Compound & Symmetry & System & expt. & Theory & Result \\
\hline
smithsonite (ZnCO3) & R-3c & +1.5% uniaxial strain along [1-100] & unstrained ZnCO3 (R-3c): volume 9.39 Å³/atom (diffraction) & LDA & cell volume per atom 9.1 Å³/atom \\
InGaAl2Se6 & Pm & - & - & GW (G0W0@PBEsol) & calculated E$_{gap}$ 1.82 eV \\
HfTiO4 & P21/m & +2.4% biaxial strain in the (010) plane, other dimensions held & - & PBE & mean nearest-neighbour (NN) spacing 1.923 Å; smallest first-neighbour distance of titanium 1.757 Å; maximum first-shell Ti–neighbour separation r$_{max}$ 2.036 Å \\
tetragonal LaSi$_{6}$ & #125 & - & - & MACE-MPA-0 (machine-learned potential) & shear modulus (VRH average) 26.40 GPa; Young's modulus (Voigt–Reuss–Hill average) 72.71 GPa; elastic constant C$_{11}$ 139.8 GPa; elastic constant C$_{12}$ 80.83 GPa; elastic constant C$_{13}$ 74.11 GPa; elastic constant C$_{33}$ 148.5 GPa \\